{"formula": "Ir2PdLi3", "sg": "Cmmm", "case": "on the lattice of Ir2PdZn3", "xc": "HSE06 hybrid DFT", "density of states N(E) averaged over approximately EF ± 0.2 eV [states/eV per atom]": 0.604}
{"formula": "rhombohedral calcium zirconate (CaZrO3)", "sg": "R3c", "xc": "DFT (PBEsol)", "arithmetic mean of the Voigt and Reuss shear moduli [GPa]": 75.44, "Young's modulus (Voigt–Reuss–Hill average) [GPa]": 194.5, "elastic modulus C11 [GPa]": 285.6, "elastic modulus C12 [GPa]": 126.7, "elastic modulus C13 [GPa]": 97.90, "experimental value": "CaZrO3 (Pnma): Young's modulus = 180 GPa (ceramic)"}
{"formula": "monoclinic Hf2SnPtSe8", "sg": "P2/m", "case": "uniaxial [100] strain of +1.2%", "xc": "HSE06+D3(BJ)", "density of states N(E) averaged over approximately EF ± 0.4 eV [states/eV per atom]": 0.107, "strain-induced change in total energy [meV/atom]": 0.860, "uniaxial normal stress (compression negative) [GPa]": 0.939}
{"formula": "tetragonal BeZnGe2As4", "sg": "I-42m", "xc": "HSE06 hybrid DFT", "formation energy per atom [eV per atom]": -0.2}
{"formula": "tetragonal SnCdSeTe", "sg": "P4mm", "xc": "DFT (PBEsol)", "vt (polycrystal) [km s⁻¹]": 1.668, "θD from elastic constants [K]": 185.5}
{"formula": "V2SiO5", "sg": "I41/amd", "case": "-3% uniaxial strain along [001]", "xc": "MACE-MPA-0 (machine-learned potential)", "remark": "without LO-TO splitting", "top zone-centre optical mode [cm⁻¹]": 898}
{"formula": "2H-WSe2", "sg": "P63/mmc", "xc": "PBEsol on HSE06 bands + spin-orbit coupling", "basal-plane component of the electron mobility tensor at 300 K [cm² V⁻¹ s⁻¹]": 202.9, "μp at 300 K (isotropic average) [cm² V⁻¹ s⁻¹]": 447.1, "μh in the basal plane at 300 K [cm² V⁻¹ s⁻¹]": 507.2, "μh along c at 300 K [cm² V⁻¹ s⁻¹]": 327.1, "experimental value": "electron mobility = 100 cm²/(V s) (2H, in the basal plane, Hall mobility, n-type), hole mobility = 200 cm²/(V s) (single crystal, 1e+17 carriers per cm³, p-type, as-grown), hole mobility = 178 cm²/(V s) (4.3e+16 carriers per cm³, in the basal plane, 295 K, Hall mobility, van der Pauw Hall effect)"}
{"formula": "monoclinic K2PbHfTe4", "sg": "P2/m", "case": "pressurized to 1 GPa", "xc": "DD-PBE0", "calculated smallest valence-to-conduction band gap at the same k-point [eV]": 0.924}
{"formula": "inverse perovskite Sc3InN", "xc": "OFR2", "average volume per atom [Å³/atom]": 17, "experimental value": "volume = 17.60 Å³/atom (diffraction)"}
{"formula": "NaRhSe2", "sg": "R3m", "xc": "HSE06 hybrid DFT", "calculated Eg [eV]": 1.5}
{"formula": "triclinic AsSe2S3F", "sg": "P1", "xc": "PET-MAD-S 1.6+D3(BJ) (machine-learned potential)", "formation energy per atom [eV per atom]": -0.4}
{"formula": "tetragonal HfGe2SiO8", "sg": "I-4m2", "xc": "rMGGAC", "orientationally averaged effective hole mass (harmonic average) [m0]": 2.368}
{"formula": "hexagonal ordered Mg0.5Cd1.5Pd", "sg": "P6/mmm", "xc": "WC", "density of states N(E) averaged over approximately EF ± 0.2 eV [states/eV per atom]": 0.399}
{"formula": "rhombohedral potassium niobate", "case": "+0.8% biaxial strain parallel to (11-20)", "xc": "HSE06 hybrid DFT", "calculated Eg [eV]": 3.7}
{"formula": "cubic Ca2ZnGa", "sg": "Fm-3m", "case": "at the lattice parameters of Ca2AuGa", "xc": "PBEsol+D3", "calculated Eg [eV]": 0.0}
{"formula": "rhombohedral Cs3SbS3", "sg": "R3m", "xc": "DFT (PBEsol)", "formation energy per atom [eV per atom]": -1.0}
{"formula": "rhombohedral SrInGaSnO6", "sg": "R3", "case": "at the lattice parameters of SrAlInSnO6", "xc": "GW (G0W0 from r2SCAN)", "calculated Eg [eV]": 3.8}
{"formula": "tetragonal BaTeSe2", "sg": "P4mm", "case": "(001)-plane biaxial strain: +2%, cell clamped out of plane", "xc": "DFT (PBEsol)", "strain-induced change in total energy [meV/atom]": 10.81, "average of the two in-plane principal stresses (tension taken as positive) [GPa]": 2.720}
{"formula": "rhombohedral Lu2C3N6", "sg": "R32", "case": "+2.25% biaxial strain parallel to (10-10)", "xc": "HISS", "calculated Eg [eV]": 5.3}
{"formula": "MgZnO2", "sg": "P-4m2", "case": "at 1.5 GPa", "xc": "r2SCAN meta-GGA", "unit-cell edge length a [Å]": 3.228, "cell parameter along the c axis [Å]": 4.485, "calculated density [g/cm3]": 4.322, "mean NN distance [Å]": 1.960, "minimum distance from Zn to its nearest neighbors [Å]": 1.976, "longest Zn–neighbour distance in the first coordination sphere [Å]": 1.976}
{"formula": "trigonal SrBeSbH", "sg": "P3m1", "xc": "DFT-LDA", "arithmetic mean of the Voigt and Reuss shear moduli [GPa]": 46.22, "Young's modulus (Voigt–Reuss–Hill average) [GPa]": 109.4, "elastic modulus C11 [GPa]": 141.1, "elastic modulus C12 [GPa]": 28.54, "elastic modulus C13 [GPa]": 27.53}
{"formula": "tetragonal Ca2Na2SeTeF2", "sg": "P4mm", "xc": "r2SCAN+rVV10", "formation energy per atom [eV per atom]": -2.4}
{"formula": "cubic magnesium silicide", "xc": "SevenNet-0+D3(BJ) (machine-learned potential)", "min. optical phonon freq. at Γ (imag. as negative) [cm⁻¹]": 220.9}
{"formula": "Ba2Zn4Bi3P", "sg": "C222", "case": "-1.5% biaxial strain in the (001) plane", "xc": "PET-MAD-S 1.6 (machine-learned potential)", "remark": "doubtful: it relaxed to a cell whose proportions differ from the given one's by over 8%; without LO-TO splitting", "top zone-centre optical mode [cm⁻¹]": 217}